Calculated properties

- (110)-oriented rock-salt lead selenide surface, film thickness 13.2 Å: r2SCAN+rVV10 E_surf 0.5 J/m²
- Ga2AlAs2Sb in I-4m2, tetragonal: MACE-MPA-0 (machine-learned potential) atomic volume 25 Å³/atom
- (110)-oriented body-centered cubic tantalum surface, film thickness 9.3 Å: DFT (PBE) N(E) within ~0.2 eV of E_F 1.324 states/eV per atom
- Ga4SeS2Te3 in Cm, monoclinic: PBE+D3(BJ) formation energy per atom -0.3 eV per atom
- disilicon carbide (Si2C) in Fd-3m, cubic: DFT (PBEsol) (remark: doubtful) N(E) within ~0.4 eV of E_F 0.294 states/eV per atom
- ScIn3N4 in Pm, monoclinic, lead-for-scandium substitution, sublattice concentration 1/4: LAK calculated maximum bandgap in the neighbourhood of the Fermi energy 0.916 eV, calculated ε(lowest unoccupied) − ε(highest occupied) 0.000 eV
- (100)-oriented AlSnN2Br surface in I-4m2, tetragonal, film thickness 7.4 Å: DFT (PBEsol) average nearest-neighbour interatomic distance 2.000 angstrom, film thickness (nucleus to nucleus) 6.345 angstrom, shortest nearest-neighbor distance 1.747 angstrom
- iron palladium (FePd) in P-6m2, hexagonal: MACE-MPA-0 (machine-learned potential) (remark: without LO-TO splitting) ω_max(Γ) 227 cm⁻¹
- GaAlO3 in Cm: HSE06@PBE calculated energy gap 5.0 eV; vs lab value: GaAlO3 (alloy, R-3c): band gap = 6.45 eV (film, XPS energy-loss onset)
- PdNiSi in P-62m, hexagonal: DFT-LDA N(E) within ~0.4 eV of E_F 0.281 states/eV per atom
- W2Mo2SeTe7 in Pm, monoclinic: DFT-LDA (remark: doubtful) electron effective mass m* 0.48 m_0
- PZT 50/50 (Pb2ZrTiO6) in Pmm2, orthorhombic, neutral zirconium-on-lead antisite defect, 30-atom supercell, elemental reference states: DFT (PBE) ΔE_f -2.0 eV
- aluminum arsenide (AlAs), (110) facet, film thickness 16.1 Å: WC ionisation energy 5.3 eV; vs lab value: AlAs (F-43m): ionisation energy = 6 eV
- Sr2ZnN2 in Fmmm, orthorhombic: LDA+U atomic volume 18 Å³/atom; vs lab value: Sr2ZnN2 (I4/mmm): volume = 19.24 Å³/atom (diffraction)
- LiCa2Mg2B3N6 in Fmmm, orthorhombic: PET-OMat-S (machine-learned potential) (remark: doubtful: the cell and its end members may not have kept one structure) ΔH_mix relative to LiCa4B3N6 (Im-3m) and LiMg4B3N6 (Im-3m) -8.326 meV atom⁻¹
- (10-11)-oriented SnSb2S2Te2 surface in R-3m, rhombohedral, film thickness 3.5 Å: DFT (PBEsol) WF 4.6 eV